DFT results

Compound  Space group  Case  Method  Cell volume per atom [A^3/atom]  experiment
Zr2FeIr2CoAl2  P-4m2  +1% uniaxial strain along [001]  PET-OMat-S (machine-learned potential)  15.1  -
tetragonal Ti5WPt4  P4/mmm, #123  -  GGA-PBEsol  15.4  -
C6H18B3Cl6N3Ge3  R3c  -  LDA  12.0  -
monoclinic Ta9Ir  C2/m, #12  +1% strain applied along the [010] axis  SevenNet-l3i5 (machine-learned potential)  18.0  -
pyrochlore lead metastannate  -  -  GGA-PBEsol  15.0  volume = 15.39 Å³/atom (diffraction)
La2AgGa  Fm-3m  -  GGA-PBEsol  26.2  -
monoclinic Cs2SiS3  C2/m, #12  -  r²SCAN  33.7  -
rosiaite (lead metaantimonate)  -  -  r²SCAN  14.7  volume = 14.49 Å³/atom (diffraction)